Compound	Symmetry	Method	Result	measured
Sr2OI2	Ibam, #72	DFT (PBEsol)	atomic volume 31 Å3/atom	volume = 31.09 Å³/atom (173 K, diffraction)
AlHg2	P63mc, #186	DFT (r2SCAN)	calculated electronic band gap 0.0 eV	-
Ga4InAlP2Sb4	Cm, #8	hybrid DFT (HSE06)	formation enthalpy -0.2 eV atom⁻¹	-
Zn3V2Nb	C2/m, #12	DFT (LDA)	density of states within about 0.2 eV of the Fermi energy 0.802 states/eV per atom	-